Calculated properties

CrNaSe$_{2}$ (#166)
functional: r2SCAN+rVV10
volumetric mass density: 4.74 g/cm3
crystal binding energy relative to isolated atoms: 3.67 eV per atom

Co$_{2}$Ba$_{2}$O$_{5}$ (#139)
functional: r2SCAN
maximum atomic magnetic moment μ$_{max}$: 2.38 Bohr magnetons
spontaneous magnetization: 0.00 T
magnitude of the spin polarization at the Fermi level: 0.0 %
energy by which FM order is favored over the best competing order: -111.2 meV per magnetic atom

hexagonal Gd$_{2}$O$_{2}$S
functional: PBE
cell volume per atom: 17.3 A^3/atom
observed: volume 17.12 Å³/atom (diffraction)

Pb$_{3}$Gd$_{2}$Ca$_{3}$ (#193)
functional: r2SCAN+rVV10
maximum atomic magnetic moment μ$_{max}$: 7.32 Bohr magnetons
spontaneous magnetization: 0.00 T
magnitude of the spin polarization at the Fermi level: 0.0 %
energy by which FM order is favored over the best competing order: -30 meV per magnetic atom

ZrYS$_{2}$ (#123)
functional: r2SCAN
formation energy from the elements: -1.87 eV per atom

monoclinic Tl3MnFeS4 (C2)
functional: r2SCAN
cell volume per atom: 25.7 A^3/atom

PtBa (#225)
functional: PBE
volumetric mass density: 8.31 g/cm3
crystal binding energy relative to isolated atoms: 4.36 eV per atom

VCuRb$_{2}$S$_{4}$ (#22)
functional: r2SCAN+rVV10
cell volume per atom: 25.9 A^3/atom
observed: VCuRb2S4 (Fddd): volume 26.55 Å³/atom (293 K, diffraction)

Ir$_{2}$PrB$_{2}$ (#70)
functional: PBE
formation energy from the elements: -0.71 eV per atom

Eu$_{2}$CaH$_{6}$ (#189)
functional: PBEsol with Hubbard-I f levels
calculated Hubbard-I band gap, where it vanishes or is determined by a 4f level: 1.2 eV

Cr$_{5}$Cu$_{2}$Se$_{8}$ (#164)
functional: r2SCAN+rVV10
net spin moment: 1.07 μB per atom

AlNaC$_{4}$ (#134)
functional: r2SCAN
volumetric mass density: 1.57 g/cm3
energy relative to the most stable decomposition products: 333 meV/atom
crystal binding energy relative to isolated atoms: 5.59 eV per atom

CdTa2O6 (P-31m)
functional: an optimally tuned hybrid (PBE-based, with a spin-orbit correction)
calculated E$_{g}$^dir − E$_{g}$ (optimally tuned hybrid): 0.00 eV

Rh$_{2}$W$_{5}$Ta$_{9}$ (#139)
functional: PBE
formation energy from the elements: -0.21 eV per atom

AlInSiSe$_{4}$ (#82)
functional: r2SCAN
cell volume per atom: 28.8 A^3/atom

BaNiO2 (P212121)
functional: r2SCAN+U
net spin moment: 0.00 μB per atom

AlCrGdB$_{6}$ (#44)
functional: PBE
volumetric mass density: 5.82 g/cm3
energy relative to the most stable decomposition products: 62 meV/atom
crystal binding energy relative to isolated atoms: 5.83 eV per atom
DOS(E$_{F}$): 0.25 per eV per atom

MnYbB$_{4}$ (#65)
functional: r2SCAN
cell volume per atom: 9.4 A^3/atom

ZrNbI5 (P-1), gap: HSE06, wavelength: 589, thickness: 500
functional: r2SCAN+D4 with independent particles and HSE06's gap, where absorption reaches 1 per μm
remark: by direct transitions alone, 0.15 eV above the indirect gap
photon energy at which the absorption coefficient reaches 1 μm⁻¹: 1.59 eV

MoTa$_{3}$Se$_{2}$ (#99)
functional: r2SCAN+rVV10
volumetric mass density: 11.78 g/cm3
crystal binding energy relative to isolated atoms: 6.48 eV per atom
DOS(E$_{F}$): 0.65 per eV per atom

NiSbO$_{4}$ (#109)
functional: r2SCAN+U
maximum atomic magnetic moment μ$_{max}$: 1.23 Bohr magnetons
spontaneous magnetization: 0.18 T
magnitude of the spin polarization at the Fermi level: 100 %
energy by which FM order is favored over the best competing order: 67 meV per magnetic atom

PbAg$_{3}$Ca$_{2}$ (#191)
functional: r2SCAN
compression modulus: 47 GPa

Co$_{5}$Ti$_{4}$Si$_{2}$As$_{2}$ (#35)
functional: r2SCAN
volumetric mass density: 6.55 g/cm3
energy relative to the most stable decomposition products: 109 meV/atom
crystal binding energy relative to isolated atoms: 5.09 eV per atom
DOS(E$_{F}$): 0.37 per eV per atom

AlSb (P-3m1)
functional: PBE
cell volume per atom: 30.1 A^3/atom
observed: AlSb (F-43m): volume 28.86 Å³/atom (diffraction)

gamma-FeO$_{2}$H (#36)
functional: r2SCAN
volumetric mass density: 3.99 g/cm3
energy relative to the most stable decomposition products: 33 meV/atom
crystal binding energy relative to isolated atoms: 4.58 eV per atom
observed: density 3.961 g/cm³ (lepidocrocite, X-ray)

AgCs$_{5}$As$_{2}$ (#166)
functional: HSE06 under pressure (with r2SCAN+rVV10's cells and pressures)
dE_g/d ln V of the lowest direct gap (HSE06): -0.39 eV

FeLi$_{3}$O$_{4}$ (#13)
functional: r2SCANh
calculated band gap E$_{g}$: 2.61 eV

Rh$_{2}$SrSb$_{2}$ (#129)
functional: r2SCAN
volumetric mass density: 8.06 g/cm3
energy relative to the most stable decomposition products: -24 meV/atom
crystal binding energy relative to isolated atoms: 4.34 eV per atom
DOS(E$_{F}$): 0.505 per eV per atom

Th$_{2}$K$_{5}$F$_{13}$ (#38)
functional: r2SCAN
volumetric mass density: 4.62 g/cm3
energy relative to the most stable decomposition products: 16 meV/atom
crystal binding energy relative to isolated atoms: 5.16 eV per atom

LuHCl$_{2}$ (#194)
functional: rev-vdW-DF2
cell volume per atom: 18.5 A^3/atom

Pd2RhTe2 (Ibam), no spin
functional: r2SCAN
volumetric mass density: 9.73 g/cm3
crystal binding energy relative to isolated atoms: 4.02 eV per atom
DOS(E$_{F}$): 0.33 per eV per atom

Ni$_{2}$CdO$_{3}$ (#164)
functional: r2SCAN+U
calculated direct band gap: 1.20 eV